Computed values

1. WMoS2Se2 (space group P3m1), +2% uniaxial strain along [11-20]: HSE06@PBE theoretical band gap 1.15 eV [lab value: WMoS2Se2 (alloy, P63/mmc): optical gap 1.74 eV (nanostructure, UV-Vis absorbance)]
2. M'-dysprosium orthotantalate: PBEsol (remark: not the ground state) volume 12.2 Å³ per atom [lab value: volume 12.36 Å³/atom (diffraction)]
3. cubic Eu3Sb5O12 (space group No. 217): PBEsol largest spin moment on one atom 6.008 μB
4. SbGaN2 (space group P-4m2): PBE (remark: without LO-TO splitting) top optical phonon 490 cm⁻¹
5. trigonal Zr2NbO6 (space group No. 164), (11-20)-plane biaxial strain: +1%: PET-OMat-S (machine-learned potential) volume 11.1 Å³ per atom
6. cubic Ni3CoSi8 (space group No. 221), sheared by +2.25% between the [001] and [110] axes: SevenNet-0 (machine-learned potential) energy relative to the unstrained cell 0.610 meV/atom, shear stress 0.686 GPa
7. B2 AuZn (space group Pm-3m): r2SCAN+SOC density of states within about 0.2 eV of the Fermi level 0.225 states/eV per atom, mean Fermi velocity 14.90 10⁵ m/s
8. trigonal K3Sb2Cl9 (space group No. 150), (0001)-plane biaxial strain: +3%: r2SCAN volume 33.5 Å³ per atom
9. rhombohedral ZnMgO2 (space group No. 166): PBEsol energy of formation -2.06 eV per atom
10. orthorhombic titanium monosilicide (space group No. 65), (010) biaxial strain, ε_∥ = +1.6%, ε_⊥ = 0: PBE theoretical band gap 0.00 eV [lab value: unstrained TiSi (Pnma): band gap 0 eV (metallic, no gap)]
11. cubic Co4NbTi (space group No. 216), (110)-plane biaxial strain: -3%: revPBE density of states within about 0.2 eV of the Fermi level 1.457 states/eV per atom
12. trigonal Al2InSb3 (space group No. 156), [1-100] axis strained uniaxially by +1%: GW (G0W0@PBE) theoretical smallest direct gap 0.891 eV
13. hexagonal Fe5La (space group No. 191): PBEsol density of states within about 0.2 eV of the Fermi level 1.193 states/eV per atom, spin polarisation near the Fermi level -16.00 %, largest spin moment on one atom 2.054 μB
14. cubic perovskite BaNbO3 (space group Pm-3m), -0.75% uniaxial strain along [110]: r2SCAN volume 13.7 Å³ per atom [lab value: unstrained BaNbO3 (Pm-3m): volume 13.18 Å³/atom (diffraction)]
15. ZrC (space group P63mc): PBEsol mean electron mass 0.35 electron masses
16. rhombohedral Ir4GeSi3 (space group No. 146): PET-OMat-S (machine-learned potential) volume 14.0 Å³ per atom